At the PBE+D3 level, zinc-blende Sn0.5Si0.5 (-4.5% biaxial strain in the (111) plane) shows a volume of 26.0 A^3/atom. When LiHS (Ama2) is measured, the volume is 15.90 Å³/atom (diffraction). At the AM05 level, LiHS (space group Pcca) shows a volume of 16.1 A^3/atom. At the revPBE level, ordered Hf0.5Zr0.5As2 (space group Pmn21) (-1.5% biaxial strain in the (100) plane) shows a volume of 19.5 A^3/atom. At the PBEsol level, MoRh (space group P-6m2) shows a volume of 14.3 A^3/atom. At the LDA level, L12 ScAl3 (space group Pm-3m) shows a volume of 16.4 A^3/atom. At the CHGNet 0.3.0+D3(BJ) (machine-learned potential) level, Ca2ScPO6 (space group I4/m) shows a volume of 10.6 A^3/atom. At the PBE level, Ga2PAs (space group P-4m2) (-0.5% biaxial strain in the (100) plane) shows a volume of 22.4 A^3/atom. According to PBE, PtCo2GaAl2 (space group Cmmm) has a volume of 12.9 A^3/atom. At the MACE-MPA-0 (machine-learned potential) level, 1H-CaAlSi shows a volume of 22.4 A^3/atom. According to PET-OMat-S (machine-learned potential), Ba2AlTaSe6 (space group P4/mmm) has a volume of 26.9 A^3/atom. When C (Fd-3m) at ambient pressure is measured, the volume is 5.67 Å³/atom (323 K, diffraction). At the PBE level, diamond (C) (at 1.5 GPa) shows a volume of 5.7 A^3/atom. At the PET-OMat-S (machine-learned potential) level, SrPtSb (space group P-6m2) (+1.5% biaxial strain in the (0001) plane) shows a volume of 27.9 A^3/atom. According to MACE-MPA-0 (machine-learned potential), V4Co7Ge6 (space group Im-3m) has a volume of 12.8 A^3/atom. At the LDA level, ordered PbS0.5Se0.5 (space group P4/mmm) (+2.4% biaxial strain in the (110) plane) shows a volume of 27.4 A^3/atom. As measured, unstrained CuInS2 (I-42d) has a volume of 21.22 Å³/atom (diffraction). According to PET-MAD-S 1.6 (machine-learned potential), chalcopyrite CuInS2 (space group I-42d) (+2% biaxial strain in the (001) plane) has a volume of 21.4 A^3/atom. Measurements on TiC (Fm-3m) find a volume of 10.13 Å³/atom (diffraction). At the LDA level, B1 TiC shows a volume of 9.7 A^3/atom.